DFT results

formula & space group & system & experiment & theory & calculated lowest direct bandgap [eV] \\
\hline
orthorhombic GaAl2Sb3 & Imm2, No. 44 & uniaxial strain ∥ [010]: -1% & - & GGA-PBE & 0.669 \\
tetragonal InHF2 & P4/mmm, No. 123 & - & - & HSEsol & 3.785 \\
tetragonal ordered In0.5Ga0.5N & P-4m2, No. 115 & uniaxial strain ∥ [100]: -1% & In0.5Ga0.5N (alloy, wurtzite, P63mc): band gap = 1.75 eV (film, 295 K, optical absorption) & HSE06@PBE & 1.123 \\
cubic perovskite lanthanum aluminate & - & - & LaAlO3 (perovskite, R-3c): band gap = 5.6 eV & HSE06 & 5.027 \\
Hf3ZrO8 & P1 & +1.5% biaxial strain in the (001) plane & - & SCAN & 4.749 \\
h-boron nitride & - & uniaxial ε_[1-100] = -3%, ε⊥ = 0 & BN (hexagonal (h-BN), P63/mmc): smallest direct gap = 6.4 eV (film, 300 K, photocurrent spectroscopy) & non-SCC DFTB+LJ (tight binding) & 3.447 \\
SnPtS4 & - & sheet & - & GGA-PBE & 1.780 \\
monoclinic ordered YGa0.5In0.5N2 & Cm, No. 8 & - & - & GGA-PBE & 0.871 \\
3C-silicon carbide & F-43m, No. 216 & uniaxial strain ∥ [110]: +1.2% & unstrained SiC (cubic, F-43m): smallest direct gap = 6.0 eV (300 K) & PBEsol+D3(BJ) & 4.366 \\
tetragonal InGa2P3 & I-4m2, No. 119 & - & - & GGA-PBE & 1.233 \\
cubic CsPbBr3 & Pm-3m & - & - & PBEsol+D3(BJ) & 1.571 \\
PbS & - & sheet & - & LDA & 1.501 \\
Pb3SnSe4 & P4/mmm & +2.4% uniaxial strain along [110], other dimensions held & - & HSE06 & 0.447 \\
cubic ordered Sc0.25Al0.75N & P-43m, No. 215 & - & - & rVV10 & 3.699 \\
β-quartz germanium dioxide & - & - & GeO2 (rutile, P42/mnm): band gap = 4.68 eV (10 K, optical absorption) & B3LYP & 5.546 \\
rock-salt aluminum nitride & - & uniaxial strain ∥ [111]: +2% & AlN (F-43m): smallest direct gap = 5.93 eV (film, spectroscopic ellipsometry) & GGA-PBE & 5.203 \\